| formula | symmetry | theory | result | measured |
|---|---|---|---|---|
| Heusler Ni2HfGa | - | BLYP | a 6.176 Å | a = 6.045 Å (diffraction) |
| A15 Ti3Ir | - | r²SCAN+rVV10 | a 4.989 Å | a = 5.009 Å (A15) |
| AlI3 | P2_1/c, no. 14 | PBEsol | a 9.626 Å; lattice parameter b 6.143 Å; cell length c 11.870 Å; β angle 107.82 degrees | - |
| fcc Ir | - | revPBE+D3 | a 3.825 Å | a = 3.839 Å (293 K) |
| graphite (C) | P6_3/mmc, no. 194 | r²SCANh | a 2.451 Å; cell length c 7.090 Å | a = 2.461, c = 6.701 Å (hexagonal, 293 K) |
| LuCo3B2 | P6/mmm, no. 191 | r²SCAN0 | a 5.087 Å; cell length c 2.973 Å | a = 4.959, c = 3.035 Å (diffraction) |
| B33 ZrPt | - | SCAN | a 3.455 Å; lattice parameter b 10.316 Å; cell length c 4.241 Å | - |
| ZrSiS | P4/nmm, no. 129 | vdW-DF2 | a 3.639 Å; cell length c 8.364 Å | a = 3.546, c = 8.055 Å (tetragonal layered) |